First-principles data

Formula, Space group, Case, Functional, Remark, Result, measured
Fe1 Li2 Nb2 Pb2 Ru1, P-4m2, 2/2 SL, SevenNet-0+D3(BJ) (machine-learned potential), -, energy of formation 0.04 eV/atom, -
Au1 Sb1 Sn4, R-3m, -, DFT (LDA), -, density of states within about 0.4 eV of the Fermi level 0.453 states/eV per atom, -
Hg2 S1 Se1, P-4m2, 1/1 SL, SG4, -, shear modulus (Hill average) 13.95 GPa; Young's modulus (Hill average) 38.56 GPa; Poisson's ratio (Hill average) 0.382; longitudinal speed of sound in a polycrystal 3.061 km/s; transverse speed of sound in a polycrystal 1.336 km/s; elastic Debye temperature 149.3 K, -
Al1 Sn1 Ta3 Zr1, Amm2, 2/2 SL, DFT-r2SCAN, -, density 11.28 g/cm³; mean distance to the nearest neighbour 2.736 Å; lattice constant a 18.71 Å; lattice constant b 5.433 Å; lattice constant c 9.034 Å; mean distance from Sn to its 10 nearest neighbours 2.846 Å, -
Hf1 Ir1 Si1, Pnma, -, PET-OMAD-S (machine-learned potential), -, elastic Debye temperature 345.5 K, "Debye temperature 323 K (orthorhombic Co2Si-type, ceramic, calorimetric, low-temperature heat capacity)"
Ca2 Ga4 Ge1 Sn1, Cmmm, -, vdW-DF2, -, computed band gap 0.00 eV, -
Hf2 Si2 Ta1 W1, Pmn2_1, 2/2 SL, DFT-r2SCAN, doubtful: two programs disagree under PBEsol, extinction coefficient at 589 nm 3.076, -
Al1 Co2 Cu2 Ga1 Ru2, P4mm, 1/1 SL, DFT (LDA), -, net moment 0.38 μB/atom, -